Within PBE+D3(BJ), monoclinic ordered Sb₂Se₀.₅Te₂.₅ (#8) (8 GPa) is found to have a lattice constant a of 14.47 angstrom, a b of 3.978 angstrom, a lattice parameter c of 8.928 angstrom, a density of 7.782 g/cm^3, a mean nearest-neighbour (NN) spacing of 2.833 angstrom and a shortest Sb nearest-neighbour distance of 2.693 angstrom.

tetragonal Al₃Sb₂As (#119) was studied in PBE, where its incompressibility equals 54 GPa.

Within PBEsol+D3, hexagonal ordered GaSe₀.₅S₀.₅ (#187) (remark: without LO-TO splitting) is found to have a highest Γ-point phonon frequency of 356 1/cm. When GaSe0.5S0.5 (alloy, layered hexagonal, P63/mmc) is measured, the highest zone-centre phonon is 340 cm⁻¹ (Raman spectroscopy).

Within PET-MAD-S 1.6 (machine-learned potential), hexagonal Zn₂Th (#191) (+1.2% [11̄00]/[112̄0] shear strain) is found to have an elastic strain energy of 0.508 meV/atom and a shear stress of 0.604 GPa.

Within PBEsol, NiB (Pnma) is found to have a volume per atom of 7.9 A^3/atom. In experiments on NiB (Cmcm), the volume is 8.02 Å³/atom (diffraction).

monoclinic BiSbSe₃ (#8) was studied in r²SCAN+D3(BJ), where its computed bandgap energy equals 0.42 eV.

trigonal Cd₂CaAs₂ (#164) ((0001) biaxial strain, ε_∥ = -1.5%, ε_⊥ = 0) was studied in SevenNet-0 (machine-learned potential) (remark: without LO-TO splitting), where its highest Γ-point phonon frequency equals 166 1/cm.

simple cubic Bi was studied in rSCAN, where its volume per atom equals 34.5 A^3/atom. As measured, Bi (R-3m) has a volume of 35.38 Å³/atom (diffraction).